First-principles data

With DFT-LDA, we obtain for the (11-20) surface of CoAl3 (R-3m) (7.0 Å film) a total magnetic moment per atom of 0.18 μB per atom. Calculations on the (100) facet of Fe-Co compound Fe2Co (Fmmm, no. 69) (5.6 Å thick) with DFT (PBEsol) yield a total magnetic moment per atom of 2.38 μB per atom. Calculations on a sheet of S3SeSnV (Cm, no. 8) (1-layer) with DFT-LDA yield a total magnetic moment per atom of 0.14 μB per atom. Calculations on ordered Hf0.5Ti0.5Mo0.5W0.5O4 (Pm, no. 6) with SCAN yield a total magnetic moment per atom of 0.25 μB per atom. With PBE+D3(BJ), we obtain for a sheet of yttrium molybdenum selenide YMoSe3 (P3m1, no. 156) (1-layer) a total magnetic moment per atom of 0.24 μB per atom. Calculations on the (111) surface of Co (Fm-3m) (14.0 Å film) with DFT-LDA yield a total magnetic moment per atom of 1.63 μB per atom. Calculations on the (100) facet of magnesium cobalt oxide MgCoO2 (Pmn21, no. 31) (6.6 Å thick) with PBE+U (remark: not the ground state) yield a total magnetic moment per atom of 0.75 μB per atom. With DFT (PBE), we obtain for a (100) film of NaFeAs (about 14 Å thick (on the ordered crystal's own axes), with Pb for the outermost As) (remark: doubtful: the cells may be in different spin or electronic states, so their differences needn't come from the stated change) a total magnetic moment per atom of 0.33 μB per atom. Calculations on α′-CoFe (110) (7.9 Å thick) with DFT-LDA yield a total magnetic moment per atom of 2.21 μB per atom. Calculations on the (110) facet of Co-Ga-Sn compound Co2GaSn (P4/mmm, no. 123) (8.6 Å thick) with DFT (PBE) yield a total magnetic moment per atom of 0.28 μB per atom. With DFT (PBE), we obtain for a (001) film of tungsten molybdenum silicide W2MoSi6 (thickness ≈ 10 Å, indexed as {100} in the underlying tetragonal cell, Hf substituted for the outermost W) a total magnetic moment per atom of 0.05 μB per atom. Calculations on the (11-20) facet of Co-Al compound CoAl (R-3m, no. 166) (5.4 Å thick) with DFT-LDA yield a total magnetic moment per atom of 0.36 μB per atom. With DFT (PBE), we obtain for γ-FeLiO2 (001) (6.3 Å thick) (remark: not the ground state) a total magnetic moment per atom of 1.01 μB per atom. Calculations on the (110) surface of MnNiZn2 (P4/mmm) (5.6 Å film) with DFT-LDA yield a total magnetic moment per atom of 0.73 μB per atom. With DFT (PBE), we obtain for the Mn-Co-Al-In compound MnCoAlIn (Imma, no. 74) a total magnetic moment per atom of 0.63 μB per atom. With HSE06 hybrid DFT, we obtain for NiNbO4 (P2/c) a total magnetic moment per atom of 0.17 μB per atom. With DFT (PBE), we obtain for the Mn-Fe-Pt-Ni compound Mn2Fe2Pt5Ni7 (P2, no. 3) a total magnetic moment per atom of 1.18 μB per atom. With rVV10, we obtain for a (111) film of Cr (roughly 11 Å in thickness, outermost Cr sites occupied by Co) a total magnetic moment per atom of 0.19 μB per atom. Calculations on the titanium aluminum gallium oxide TiAlGa2O6 (R3, no. 146) with r2SCAN meta-GGA yield a total magnetic moment per atom of 0.10 μB per atom. With DFT-LDA, we obtain for tetragonal BFe2 (101) (I4/mcm, no. 140) (8.0 Å thick) a total magnetic moment per atom of 1.16 μB per atom. Calculations on a sheet of tolbachite (Cl2Cu) (C2/m, no. 12) (3 layers thick) with DFT (PBE) yield a total magnetic moment per atom of 0.33 μB per atom. Calculations on the Co-Cu-Ag compound Co2CuAg (Pmm2, no. 25) with optB86b-vdW yield a total magnetic moment per atom of 0.80 μB per atom. With DFT-LDA, we obtain for L10 NiPt a total magnetic moment per atom of 0.46 μB per atom. In experiments on Ni0.5Pt0.5 (alloy, Fm-3m), the saturation moment per atom is 0.22 μB (average moment per atom). With DFT (PBEsol), we obtain for the (001) facet of iron boride FeB (Cmcm, no. 63) (4.4 Å thick) a total magnetic moment per atom of 0.73 μB per atom. With DFT (PBE), we obtain for the (001) facet of cerium iron nickel silicide CeFeNiSi (Cmcm, no. 63) (6.0 Å thick) (remark: doubtful) a total magnetic moment per atom of 0.16 μB per atom. Calculations on a sheet of MnPtSe3S with WC yield a total magnetic moment per atom of 0.50 μB per atom. Calculations on the (110) surface of Fe2PtPd (Pmmm) (8.7 Å film) with DFT (PBEsol) yield a total magnetic moment per atom of 1.69 μB per atom. With DFT (PBEsol), we obtain for bcc Fe (111) (Im-3m, no. 229) (9.0 Å thick) a total magnetic moment per atom of 2.50 μB per atom. Calculations on a sheet of Cl2CrO2V (Pmm2, no. 25) (2 layers thick) with rev-vdW-DF2 yield a total magnetic moment per atom of 0.83 μB per atom. With DFT (PBEsol), we obtain for the chromium nickel telluride CrNiTe2 (P-3m1, no. 164) a total magnetic moment per atom of 0.68 μB per atom. With DFT (PBE), we obtain for the (100) facet of ruthenium platinum oxide RuPtO4 (Cmmm, no. 65) (6.4 Å thick) a total magnetic moment per atom of 0.16 μB per atom. Calculations on the manganese selenide MnSe (Fm-3m, no. 225) with HSE06 hybrid DFT yield a total magnetic moment per atom of 2.47 μB per atom.